NiTa7 (Im-3m, no. 229) by DFT (PBEsol) (remark: without LO-TO splitting) -> maximum zone-center phonon frequency (no LO-TO splitting) 195 cm^-1
In3Zr2Sc (Cmmm, no. 65), -3.6% biaxial strain in the (010) plane by DFT (r2SCAN) -> volume 21.2 Å³/atom
Cs2BaO2 (P-1) by DFT (PBEsol) -> electron effective mass 0.41 m₀
Nb2SrBa3O9 (P-3m1, no. 164), +1.2% uniaxial strain along [11-20] by DFT (r2SCAN) -> volume 15.7 Å³/atom [experiment: unstrained Nb2SrBa3O9 (P63/mmc): volume = 16.33 Å³/atom (diffraction)]
C4O2Se4 (P21/c), at 1.5 GPa by BEEF-vdW -> volume 19.3 Å³/atom
AgTi2 (I4/mmm, no. 139) by mBEEF -> calculated E_gap 0.00 eV
Ca4H6BrCl (C2/m, no. 12) by MS0 -> calculated E_gap 2.53 eV
Nb2CSe2 (R-3m, no. 166), started as C2/m by rVV10 -> density of states N(E) averaged over approximately EF ± 0.2 eV 0.234 states/eV per atom, total energy with respect to the P-3m1 structure 2.83 meV atom⁻¹
BiBaS3 (Pm-3m, no. 221) by DFT (PBEsol) -> density of states N(E) averaged over approximately EF ± 0.2 eV 0.534 states/eV per atom, GH 25.38 GPa, Young's modulus (Voigt–Reuss–Hill average) 65.47 GPa, second-order elastic constant C11 114.9 GPa, second-order elastic constant C12 20.40 GPa, second-order elastic constant C44 16.30 GPa
Zn2AgZr (Fm-3m, no. 225) by N12 -> second-order elastic constant C44 54.41 GPa, Hill-averaged Poisson ratio 0.319, polycrystalline longitudinal elastic wave velocity vl 4.502 km/s, polycrystalline transverse sound velocity 2.319 km/s, θD from elastic constants 303.4 K
WNbS2Se2 (Pm, no. 6), +1.6% biaxial strain in the (001) plane by r2SCAN+D3(BJ) -> density of states N(E) averaged over approximately EF ± 0.4 eV 0.343 states/eV per atom, energy difference ΔE with respect to the unstrained lattice 7.392 meV atom⁻¹, mean in-plane stress σ∥ (positive = tensile) 3.768 GPa
NiAl7 (I4/mmm) by MACE-MPA-0 (machine-learned potential) -> B0 98 GPa
Gd2S3-type Sc2O3 by DFT (LDA) (remark: doubtful: it includes the strain energy of another functional's geometry) -> total energy with respect to the Pbca structure 47.64 meV atom⁻¹
CrNb3Zr2 (R-3m, no. 166) by PET-OMat-S (machine-learned potential) -> second-order elastic constant C44 38.51 GPa, Hill-averaged Poisson ratio 0.375, polycrystalline longitudinal elastic wave velocity vl 5.122 km/s, polycrystalline transverse sound velocity 2.293 km/s, θD from elastic constants 288.2 K
Ni3Hf5 (P4/mmm, no. 123) by DFT (r2SCAN) -> volume 17.2 Å³/atom
CsCuAs (C2/m) by PET-OMAD-S (machine-learned potential) -> volume 29.8 Å³/atom
SrMoTeO6 (P312) by DFT (PBEsol) -> formation enthalpy -1.96 eV atom⁻¹
Ti3Sn2N5 (C2/m), -3% biaxial strain in the (010) plane, other dimensions held by DFT (r2SCAN) -> average nearest-neighbor distance 2.017 Å, shortest Sn nearest-neighbour distance 2.085 Å, maximum distance from Sn to its first-shell neighbors 2.304 Å
Bi3SbTe6 (R-3m, no. 166), R-3m order with 0% unlike pairs by DFT (LDA) -> calculated E_gap 0.32 eV
Pb7Se3Te4 (R-3m, no. 166) by PET-OMAD-S (machine-learned potential) -> volume 31.2 Å³/atom
NbZn2Al (P4/mmm) by DFT (PBEsol) -> second-order elastic constant C13 86.92 GPa, second-order elastic constant C33 236.5 GPa, second-order elastic constant C44 103.9 GPa, Hill-averaged Poisson ratio 0.230, polycrystalline longitudinal elastic wave velocity vl 6.085 km/s, polycrystalline transverse sound velocity 3.602 km/s
Ir2SrP2 (I4/mmm, no. 139), +1.5% uniaxial strain along [110] by optB88-vdW -> calculated E_gap 0.00 eV
Lu6O3N2 (C2/m, no. 12) by HSE12 -> density of states N(E) averaged over approximately EF ± 0.4 eV 0.268 states/eV per atom
WO2 (Fm-3m, no. 225) by DFT (PBEsol) -> density of states N(E) averaged over approximately EF ± 0.2 eV 1.419 states/eV per atom, Fermi-surface average of vF 2.094 10⁵ m/s, GH 45.57 GPa, Young's modulus (Voigt–Reuss–Hill average) 130.7 GPa, second-order elastic constant C11 351.4 GPa, second-order elastic constant C12 316.1 GPa